DFT results

compound  symmetry  case  theory  result  experimental value
fluorite-type LuH2  Fm-3m  -  rev-vdW-DF2  N(E) within ~0.2 eV of E$_{F}$ 0.194 states/eV per atom; mean carrier speed at the Fermi energy 7.149 10⁵ m/s; modulus of rigidity (Hill average) 64.25 GPa; Young's modulus (Voigt–Reuss–Hill average) 158.5 GPa; elastic stiffness c11 159.1 GPa; elastic stiffness c12 68.96 GPa  -
Ge$_{2}$Ni$_{3}$PtSi$_{2}$  Pm, No. 6  -  r²SCAN  N(E) within ~0.2 eV of E$_{F}$ 0.287 states/eV per atom  -
PdPtSi$_{2}$  P2$_{1}$/m, No. 11  -3% biaxial strain in the (010) plane, other dimensions held  PBEsol  mean nearest-neighbour distance 2.393 Å; minimum distance from Pd to its nearest neighbors 2.384 Å; maximum first-shell bond length around palladium 2.794 Å  -
SSeZn$_{2}$  P$\bar{4}$m2, No. 115  +0.75% biaxial strain in the (001) plane  HSE06@PBE  calculated lowest direct bandgap 2.670 eV  -
Ge$_{2}$Si$_{3}$  R$\bar{3}$m, No. 166  +4.5% biaxial strain in the (11-20) plane  PET-OMAD-S (machine-learned potential)  average volume per atom 22.5 Å³ per atom  -
LiTaO3  P4/mbm  -  PBEsol  average volume per atom 11.2 Å³ per atom  LiTaO3 (R3c): volume = 10.56 Å³/atom (diffraction)
Ge3SiO8  P2  +3% uniaxial strain along [100]  PBE  unit-cell parameter a 4.438 Å; cell length b 5.290 Å; c lattice constant 4.728 Å; density ρ 5.595 g/cm³; mean nearest-neighbour distance 1.848 Å; minimum distance from Si to its nearest neighbors 1.804 Å  -
CHfN$_{4}$Zr$_{4}$  R$\bar{3}$m, No. 166  -  MACE-MPA-0 (machine-learned potential)  elastic stiffness c44 165.9 GPa; VRH Poisson's ratio 0.262; polycrystalline longitudinal sound velocity 7.455 km/s; transverse elastic wave velocity in the polycrystal 4.234 km/s; θ$_{D}$^el 607.5 K  -